{"compound": "tetragonal zinc phosphide", "method": "PET-OMat (a learned potential that was trained on PBE), at its own relaxed structure and not DFT's", "mean atomic volume [Å^3/atom]": 18.8, "experiment": "volume 18.59 Å³/atom (diffraction)"}
{"compound": "zinc selenite", "space_group": "Pbca", "method": "rVV10", "mean atomic volume [Å^3/atom]": 13.8, "experiment": "volume 13.40 Å³/atom (diffraction)"}
{"compound": "Co2Al5", "space_group": "P63/mmc", "method": "revPBE", "mean atomic volume [Å^3/atom]": 14.1, "experiment": "volume 13.67 Å³/atom (diffraction)"}
{"compound": "cesium tetrachloromercurate", "space_group": "Pnma", "method": "HSE06 hybrid DFT", "mean atomic volume [Å^3/atom]": 38.7, "experiment": "volume 35.76 Å³/atom (295 K, diffraction)"}
{"compound": "BiNbO4", "space_group": "Pnna", "method": "r2SCANh", "mean atomic volume [Å^3/atom]": 13.9, "experiment": "volume 13.83 Å³/atom (diffraction)"}
{"compound": "B20 osmium monosilicide", "method": "BEEF-vdW", "mean atomic volume [Å^3/atom]": 13.7, "experiment": "volume 13.22 Å³/atom (diffraction)"}
{"compound": "AgTlTe2", "space_group": "I-4m2", "method": "r2SCAN-L", "mean atomic volume [Å^3/atom]": 30.8, "experiment": "volume 29.23 Å³/atom (diffraction)"}
{"compound": "W2BiEuO9", "space_group": "Pnma", "method": "RPBE", "mean atomic volume [Å^3/atom]": 15.3, "experiment": "volume 13.99 Å³/atom (293 K, diffraction)"}
{"compound": "β-AgI", "space_group": "P63mc", "method": "r2SCAN-L", "mean atomic volume [Å^3/atom]": 36.1, "experiment": "volume 34.03 Å³/atom (diffraction)"}
{"compound": "Zn2MoO7Te", "space_group": "P21", "method": "r2SCAN+rVV10", "mean atomic volume [Å^3/atom]": 13.7, "experiment": "volume 14.14 Å³/atom (293 K, diffraction)"}
{"compound": "Ta2Sn2O7", "space_group": "Fd-3m", "method": "r2SCAN meta-GGA", "mean atomic volume [Å^3/atom]": 13.7, "experiment": "volume 13.04 Å³/atom (diffraction)"}
{"compound": "D022 vanadium trialuminide", "method": "r2SCAN meta-GGA", "mean atomic volume [Å^3/atom]": 14.4}
{"compound": "rutile-type manganese(II) fluoride", "method": "RPBE", "mean atomic volume [Å^3/atom]": 14.2, "experiment": "volume 13.10 Å³/atom (diffraction)"}
{"compound": "B11 AgZr", "space_group": "P4/nmm", "method": "DFT (PBEsol)", "mean atomic volume [Å^3/atom]": 19.4, "experiment": "volume 19.85 Å³/atom (diffraction)"}
{"compound": "CrB-type NiPr", "method": "MS2", "mean atomic volume [Å^3/atom]": 21.3, "experiment": "volume 22.06 Å³/atom (diffraction)"}
{"compound": "TaNi3", "space_group": "P21/m", "method": "r2SCAN+D4", "mean atomic volume [Å^3/atom]": 11.9, "experiment": "TaNi3 (Pmmn): volume 12.34 Å³/atom (diffraction)"}
{"compound": "GdB6", "space_group": "Pm-3m", "method": "DFT-LDA", "mean atomic volume [Å^3/atom]": 9.5, "experiment": "volume 9.93 Å³/atom (diffraction)"}
{"compound": "B2 GaNi", "method": "PBE+D3", "mean atomic volume [Å^3/atom]": 12.0, "experiment": "volume 12.09 Å³/atom (diffraction)"}
{"compound": "arsenic triiodide", "space_group": "R-3", "method": "HSE06 hybrid DFT", "mean atomic volume [Å^3/atom]": 48.9, "experiment": "volume 40.19 Å³/atom (diffraction)"}
{"compound": "hexagonal perovskite Ta4Ba5O15", "method": "vdW-DF-cx", "mean atomic volume [Å^3/atom]": 14.2, "experiment": "volume 14.23 Å³/atom (diffraction)"}
{"compound": "yttrium orthovanadate", "space_group": "I41/amd", "method": "LAK", "mean atomic volume [Å^3/atom]": 13.6, "experiment": "volume 13.28 Å³/atom (diffraction)"}
{"compound": "Al2NiY", "space_group": "Cmcm", "method": "revPBE+D3", "mean atomic volume [Å^3/atom]": 17.0}
{"compound": "cesium tetrachlorocuprate", "space_group": "Pnma", "method": "r2SCAN meta-GGA", "mean atomic volume [Å^3/atom]": 33.0, "experiment": "volume 32.85 Å³/atom (diffraction)"}
{"compound": "manganese orthosilicate olivine", "method": "vdW-DF-cx", "mean atomic volume [Å^3/atom]": 11.4, "experiment": "volume 11.62 Å³/atom (diffraction)"}
{"compound": "NiLa", "space_group": "Cmcm", "method": "HSEsol", "mean atomic volume [Å^3/atom]": 22.0}
{"compound": "half-Heusler SnPtTi", "space_group": "F-43m", "method": "vdW-DF2", "mean atomic volume [Å^3/atom]": 21.7, "experiment": "volume 19.48 Å³/atom (diffraction)"}
{"compound": "In2Li2SiSe6", "space_group": "Cc", "method": "HSE06 hybrid DFT", "mean atomic volume [Å^3/atom]": 25.9, "experiment": "volume 25.07 Å³/atom (296 K, diffraction)"}
{"compound": "orthorhombic barium orthosilicate", "space_group": "Pnma", "method": "DFT (PBEsol)", "mean atomic volume [Å^3/atom]": 15.6, "experiment": "volume 15.84 Å³/atom (diffraction)"}
{"compound": "matlockite-type strontium fluorochloride", "method": "r2SCAN meta-GGA", "mean atomic volume [Å^3/atom]": 19.8, "experiment": "volume 19.74 Å³/atom (diffraction)"}
{"compound": "corundum-type Nb2Mg4O9", "method": "BLYP", "mean atomic volume [Å^3/atom]": 11.3, "experiment": "volume 10.79 Å³/atom (diffraction)"}
{"compound": "rubidium", "space_group": "Im-3m", "method": "optB86b-vdW", "mean atomic volume [Å^3/atom]": 84.7, "experiment": "volume 88.23 Å³/atom (77 K, diffraction)"}
{"compound": "CaCu5-type LaNi5", "space_group": "P6/mmm", "method": "r2SCAN+D4", "mean atomic volume [Å^3/atom]": 13.8, "experiment": "volume 14.42 Å³/atom (diffraction)"}